DFT results

* Ir1 Ni1 W2 (space group Pmmm): DFT-r2SCAN D(E) averaged from about 0.4 eV below to about 0.4 eV above E<sub>F</sub> 0.637 states/eV per atom, highest Gamma-point phonon wavenumber of the calculated cell 242.0 cm^-1
* As2 Rh1 Ru1 Sr1 (space group I-4m2): PET-MAD-S 1.6 (machine-learned potential) lowest zone-centre optic mode frequency (negative when imaginary) 86.94 cm^-1
* L12 zirconium trialuminide, on the lattice of ZrPt3: DFT-HSE06 D(E) averaged from about 0.2 eV below to about 0.2 eV above E<sub>F</sub> 0.435 states/eV per atom, Fermi velocity averaged over the Fermi surface 7.411 10⁵ m/s
* As1 Bi3 Mg2 Sn4 (space group Cm): DFT (LDA) D(E) averaged from about 0.4 eV below to about 0.4 eV above E<sub>F</sub> 0.384 states/eV per atom
* rocksalt calcia (space group Fm-3m), +1.5% shear strain between [110] and [001]: DFT-r2SCAN average nearest-neighbor distance 2.405 Å, shortest Ca–neighbor distance in the first coordination shell 2.405 Å, distance from Ca to its farthest first-shell neighbor 2.405 Å
* Pd1 Se2 Sn1 (space group R-3m): BLYP E<sub>f</sub> -0.23 eV/atom
* Cu3 Mg3 S4 Te2 (space group P3m1), at 2 GPa: DFT-PBEsol cell volume per atom 21.2 A^3/atom
* Sn3S2Se4 (space group P-3m1), on the lattice of Zr3S2Se4: r2SCAN+rVV10 average nearest-neighbor distance 2.658 Å, average distance from the Sn site to its 6 nearest neighbors 2.659 Å
* Cd3 Mg2 S5 (space group R-3m), +1% biaxial strain in the (10-10) plane: DFT-r2SCAN E(ε) − E(0) 1.837 meV/atom, avg. in-plane stress (+ = tension) 1.500 GPa
* Pt4 Zn1 (space group I4/m): optB86b-vdW E<sub>f</sub> -0.22 eV/atom
* Pd5AgSi (space group P4/mmm): DFT (LDA) computed E<sub>gap</sub> 0.00 eV
* Ag1 Co1 Cu1 Ti1 (space group P4mm), at 8 GPa: DFT-HSE06 D(E) averaged from about 0.2 eV below to about 0.2 eV above E<sub>F</sub> 0.710 states/eV per atom, Fermi velocity averaged over the Fermi surface 2.680 10⁵ m/s
* Br5 Cl1 Cs2 Ir1 (space group I4mm): PET-OMat-S (machine-learned potential) lowest zone-centre optic mode frequency (negative when imaginary) 31.39 cm^-1
* Ga5 In1 Sb7 Sc1 (space group R3m), on the lattice of InGa5AlSb7: PET-OMat-S+D3(BJ) (machine-learned potential) (remark: without LO-TO splitting) top zone-centre optical mode 258 cm^-1
* Ba3 O6 Pd2 Ra1 (space group C2): DFT-HSE06 cell volume per atom 17.7 A^3/atom
* C1 Ge3 Si2 (space group P3m1), +0.5% biaxial strain in the (10-10) plane: SG4 D(E) averaged from about 0.2 eV below to about 0.2 eV above E<sub>F</sub> 0.112 states/eV per atom, E(ε) − E(0) 0.512 meV/atom, avg. in-plane stress (+ = tension) 0.968 GPa
* Ba3 Lu4 O9 (space group R32): DFT-HSE06 computed minimum direct band gap 4.774 eV [observed: Ba3 Lu4 O9 (R3): band gap = 5.64 eV (powder, diffuse reflectance)]
* Ba1 Li2 Sb2 Sr1 (space group P-3m1), on the lattice of Li2BaCaSb2: AM05 (remark: without LO-TO splitting) top zone-centre optical mode 368 cm^-1
* Cd1 Te3 Zn2 (space group Cmc2<sub>1</sub>): PET-MAD-S 1.6+D3(BJ) (machine-learned potential) (remark: without LO-TO splitting) top zone-centre optical mode 186 cm^-1
* Ir2 La1 Ti2 (space group I4/mmm): DFT-HSE06 cell volume per atom 19.9 A^3/atom
* Ti1 Zn2 Zr1 (space group P4/mmm), on the lattice of ScZrZn2: DFT-HSE06 computed E<sub>gap</sub> 0.00 eV
* B1 Ni1 Ti1 (space group Cmcm): PET-OMat-S (machine-learned potential) K<sub>0</sub> 195 GPa
* Ni1 Ru1 Ta2 (space group P4/mmm): PBEsol+DMFT largest paramagnetic-state d-shell local moment at long times 0.068 μ_B, max. instantaneous d moment 1.493 μ_B, mass enhancement m*/m 1.117
* Lu1 Na1 O2 (space group P6<sub>3</sub>/mmc): N12 static k value 14.3